Computed values

Calculations on monoclinic NH4HCO2 in #7 with r2SCAN+rVV10 yield a volume per atom of 8.3 Å³/atom.

Calculations on orthorhombic CuGaSnS4 in #74 with the RPA on formation and cohesion (on r2SCAN's orbitals) yield an E_coh (RPA) of 3.50 eV/atom.

Calculations on orthorhombic FeBeB in #63 with r2SCAN yield a total magnetic moment per atom of 0.00 Bohr magnetons per atom.

Calculations on the (001) surface plane of monoclinic V7W2Mo2 in #12 with r2SCAN yield a surface energy γ of 3.03 J/m2.

Calculations on monoclinic Ca3AlN3 in #14 with the RPA on formation and cohesion (on r2SCAN's orbitals) yield a RPA energy of formation ΔEf of -1.11 eV/atom and an E_coh (RPA) of 4.28 eV/atom.

With G0W0@r2SCAN (with r2SCAN's spin-orbit coupling added), we obtain for orthorhombic Pb3O4 in #55 a calculated spin-orbit-corrected G0W0 minimum direct gap of 2.45 eV and a calculated G0W0+SOC direct–fundamental gap difference of 0.35 eV.

With HSE06, we obtain for tetragonal ordered BeGe0.5Si0.5N2 in #82 a calculated smallest valence-to-conduction band separation at the same k-point of 4.83 eV and a calculated SOC-corrected band gap of 4.70 eV.

With HSE06, we obtain for ZrGeTe4 in Cmc21 a calculated E_gap of 0.75 eV. In experiments on it, the optical gap is 0.5 eV (roughly, an indirect gap, at room temperature, from a Tauc plot, on bulk flakes).

Calculations on orthorhombic Hf3Co2Si3 in #63 with PBEsol+DMFT at 600 K with a fixed double counting, paramagnetic yield a DMFT-calculated electronic gap of the paramagnet of 0.0 eV, a DMFT mass enhancement of 1.22, a DMFT-calculated electronic heat capacity coefficient per f.u. of 22.4 mJ/(mol K²), a largest instantaneous local magnetic moment along one axis from DMFT of 1.39 Bohr magnetons and a maximum persistent local moment μ_loc (one Cartesian component, paramagnetic DMFT) of 0.20 Bohr magnetons.

With r2SCAN, we obtain for monoclinic SrCu2Sn2 in #12 a volume per atom of 22.4 Å³/atom.

With HSE06, we obtain for rhombohedral KLaO2 in #166 an elastic modulus E at the HSE06 level of 99 GPa, a shear modulus μ of 39 GPa, a modulus of volume elasticity of 71 GPa and a Debye characteristic temperature of 360 K.

With r2SCAN+rVV10, we obtain for rhombohedral NaInSe2 in #166 a density of 5.19 g/cc, a signed distance to the hull of all other phases (positive above) of -63 meV per atom and an E_coh of 3.31 eV/atom.